Simulation summary

ordered Mg0.5Zn0.5S0.25Se0.75 (No. 160)
functional: evGW0@r2SCAN
calculated smallest valence-to-conduction band gap at the same k-point: 3.272 eV

BN (Fmm2)
functional: vdW-DF-cx
calculated smallest valence-to-conduction band gap at the same k-point: 4.514 eV
observed: BN (hexagonal (layered), P63/mmc): smallest direct gap = 6.42 eV (film, 300 K, photocurrent excitation spectroscopy)

MgZn2O3 (No. 44)
functional: PBE0
calculated smallest valence-to-conduction band gap at the same k-point: 3.870 eV
observed: MgZn2O3 (alloy, P63mc): band gap = 3.99 eV (film, optical transmission)

SrAl2C2 (No. 164), biaxially strained by +2.4% in the (0001) plane
functional: LDA
calculated smallest valence-to-conduction band gap at the same k-point: 1.368 eV

NaMgBO3 (No. 2)
functional: LDA
calculated smallest valence-to-conduction band gap at the same k-point: 4.305 eV

InSbV2O8 (No. 3), using the BiSbV2O8 cell parameters
functional: B3PW91
calculated smallest valence-to-conduction band gap at the same k-point: 4.030 eV

ScGaAlN3 (No. 44), at a pressure of 2.5 GPa
functional: DD-r2SCANH
calculated smallest valence-to-conduction band gap at the same k-point: 3.647 eV

Ga2GeSe (No. 122), at a pressure of 6 GPa
functional: HSE06
calculated smallest valence-to-conduction band gap at the same k-point: 1.673 eV